Calculated properties

With r2SCAN+rVV10, we obtain for rhombohedral Ge$_5$Te$_6$ [No. 166] a mean atomic volume of 26.9 Å³/atom.

Calculations on TaNbN2 [P-3m1] with PBEsol yield a mean atomic volume of 10.6 Å³/atom.

Calculations on B4 MgS with MS1 yield a mean atomic volume of 22.8 Å³/atom. Experimentally, MgS (Fm-3m) has a volume of 17.61 Å³/atom (diffraction).

Calculations on YFe2Al2 [I4/mmm] (spins alternating (110) planes) with r2SCAN yield a mean atomic volume of 17.4 Å³/atom.

Calculations on B2 AgSc [No. 221] (under biaxial strain of -1% in the (001) plane) with PET-OMat-S (machine-learned potential) yield a mean atomic volume of 20.2 Å³/atom. Experimentally, unstrained AgSc (Pm-3m) has a volume of 19.86 Å³/atom (diffraction).

With r2SCAN, we obtain for tetragonal CaMo$_2$O$_4$ [No. 141] a mean atomic volume of 12.1 Å³/atom.

Calculations on triclinic MgGaAlSe$_2$TeS [No. 1] (P1 chemical order, 50% hetero-pairs) with HSE06 yield a mean atomic volume of 26.4 Å³/atom.

With PET-MAD-S 1.6+D3(BJ) (machine-learned potential), we obtain for trigonal MgHg$_5$S$_2$Te$_4$ [No. 156] (under biaxial strain of +2.4% in the (0001) plane) a mean atomic volume of 32.2 Å³/atom.

Calculations on trigonal Ni$_2$In$_3$ [No. 164] (uniaxial [0001] strain of +1.2%) with PBEsol yield a mean atomic volume of 17.4 Å³/atom. In experiments on unstrained Ni2In3 (P-3m1), the volume is 17.65 Å³/atom (diffraction).

With r2SCAN, we obtain for orthorhombic TaPtCu$_2$ [No. 59] a mean atomic volume of 14.1 Å³/atom.

With r2SCAN, we obtain for trigonal Ba$_3$FeSb$_2$O$_6$ [No. 164] a mean atomic volume of 17.1 Å³/atom.

With PBEsol, we obtain for NbW8 [I4/mmm] a mean atomic volume of 15.9 Å³/atom.